Calculated properties

## BaCaAg4Ge2S8 (P222, No. 16)
r²SCAN results
cell volume per atom: 22.7 Å³ per atom

## Ta5WMo6 (Immm, No. 71)
GGA-PBEsol results
cell volume per atom: 16.2 Å³ per atom

## NbW4Mo5 (P4/mmm), -2% uniaxial strain along [001]
GGA-PBEsol results
cell volume per atom: 15.5 Å³ per atom

## In2AlN2As (P3m1, No. 156), (0001)-plane biaxial strain: +1%
PET-OMat-S (machine-learned potential) results
cell volume per atom: 18.2 Å³ per atom

## Sn7S6Se (R-3), +0.75% biaxial strain in the (11-20) plane
r²SCAN results
cell volume per atom: 25.1 Å³ per atom

## BaHSI (P63mc, No. 186)
LAK results
cell volume per atom: 34.7 Å³ per atom

## ScPd6Si2 (P-62m, No. 189)
HSE results
cell volume per atom: 14.9 Å³ per atom

## L12 TiPd3, -2.4% strain applied along the [111] axis
rMS-RPBEl results
cell volume per atom: 14.6 Å³ per atom
experiment: unstrained TiPd3 (Pm-3m): volume 13.94 Å³/atom (diffraction)

## TiSnPtTe6 (Cm, No. 8), (010)-plane biaxial strain: -3.6%
rev-vdW-DF2 results
cell volume per atom: 27.0 Å³ per atom

## LaZn2 (Imma), -1.5% biaxial strain in the (010) plane
PET-MAD-S 1.6 (machine-learned potential) results
cell volume per atom: 21.7 Å³ per atom
experiment: unstrained LaZn2 (Imma): volume 23.00 Å³/atom (diffraction)

## Fr2PdF5 (P4/mmm)
GGA-PBEsol results
cell volume per atom: 22.6 Å³ per atom

## Ca2FeO3Cl (P4/nmm, No. 129), (001)-plane biaxial strain: +1%
GGA-PBEsol results
cell volume per atom: 14.0 Å³ per atom
experiment: unstrained Ca2FeO3Cl (P4/nmm): volume 14.44 Å³/atom (diffraction)

## WMg6 (Fm-3m, No. 225)
EAM (force field) results
cell volume per atom: 23.9 Å³ per atom

## Ca5Au4In (P4/mmm, No. 123)
GGA-PBEsol results
cell volume per atom: 23.8 Å³ per atom

## Rb2CdSiTe4 (I-42m)
GGA-PBEsol results
cell volume per atom: 33.9 Å³ per atom

## Na2ScBiSe2S2 (P2/m, No. 10), (001)-plane biaxial strain: +0.5%
r²SCAN results
cell volume per atom: 23.7 Å³ per atom

## Ba8Sn3GeP8 (P1, No. 1), (001)-plane biaxial strain: -0.8%
r²SCAN results
cell volume per atom: 31.2 Å³ per atom

## BaMoF6 (R-3, No. 148)
PET-OMat-S (machine-learned potential) results
cell volume per atom: 24.3 Å³ per atom

## Cs3TaSeTe3 (R3m)
PET-OMat-S (machine-learned potential) results
cell volume per atom: 49.3 Å³ per atom

## AgAlS2 (silver aluminum disulfide) (P42/m, No. 84)
HSE results
cell volume per atom: 30.5 Å³ per atom
experiment: AgAlS2 (P3m1): volume 18.14 Å³/atom (diffraction)

## MgBe3Se4 (P-43m, No. 215), (001)-plane biaxial strain: -1.5%
PET-OMat-S (machine-learned potential) results
cell volume per atom: 19.3 Å³ per atom

## PtO (platinum monoxide) (F-43m, No. 216)
GGA-PBEsol results
cell volume per atom: 14.3 Å³ per atom
experiment: PtO (P42/mmc): volume 12.34 Å³/atom (diffraction)

## NbCoNi2Si5 (Imm2, No. 44)
PET-OMat-S (machine-learned potential) results
cell volume per atom: 13.9 Å³ per atom

## Ti2Ni3 (Cmcm)
GGA-PBEsol results
cell volume per atom: 12.4 Å³ per atom

## Cd3ZnS2Te2 (R3m, No. 160), (0001)-plane biaxial strain: +0.5%
r²SCAN results
cell volume per atom: 28.6 Å³ per atom

## YCoZn4 (F-43m), at 7.5 GPa
rSCAN results
cell volume per atom: 14.3 Å³ per atom

## W4Se5Te3 (Cm), +2.4% uniaxial strain along [010]
rev-vdW-DF2 results
cell volume per atom: 22.8 Å³ per atom

## chalcopyrite copper aluminium diselenide, -0.5% strain applied along the [001] axis
HSE results
cell volume per atom: 21.8 Å³ per atom
experiment: unstrained CuAlSe2 (I-42d): volume 21.54 Å³/atom (diffraction)

## Li2SOH2 (Pmn21, No. 31)
r²SCAN results
cell volume per atom: 10.9 Å³ per atom

## Pb4SnSe5 (R-3m, No. 166)
r²SCAN results
cell volume per atom: 29.1 Å³ per atom

## TiSn2PtSe8 (P2/m)
HSE06+D3 results
cell volume per atom: 24.7 Å³ per atom

## TiTa2 (P63/mmc, No. 194)
HSE results
cell volume per atom: 18.6 Å³ per atom